First-principles data

Compound	Space group	expt.	Method	Remark	Volume [Å³ per atom]
Au4 Nb1	R-3m	-	DFT (r2SCAN)	-	17.6
Cd4Zn2Se5Te	Cm	-	hybrid DFT (HSE06)	-	28.0
MnS2	R-3m	MnS2 (Pa-3): volume = 18.76 Å³/atom (diffraction)	r²SCAN+rVV10	-	20.1
Ca3 Cu1 Rh1	Pmmn	-	DFT (r2SCAN)	-	25.4
Ge1 Ni1 Ta2	P2_1/m	-	MACE-MPA-0 (machine-learned potential)	-	15.3
Br2 Pb2 Se1	R-3m	-	rev-vdW-DF2	doubtful: it relaxed to a cell whose proportions differ from the given one's by over 8%	32.9
Ge5 Si3	Amm2	-	GFN1-xTB (tight binding)	-	24.5
In3 S4	C2/m	In3 S4 (Fd-3m): volume = 22.02 Å³/atom (diffraction)	BEEF-vdW	-	24.2
TaRuCu2	I4/mmm	-	r²SCAN+SOC	-	13.5
Hf1 Si1 Ta1	Fmmm	-	PET-OMAD-S (machine-learned potential)	-	17.4
Cu2InSn	Pmmn	-	PET-MAD-S 1.6 (machine-learned potential)	-	18.6
Al4 Co5 In1	P4/mmm	-	DFT (r2SCAN)	-	12.0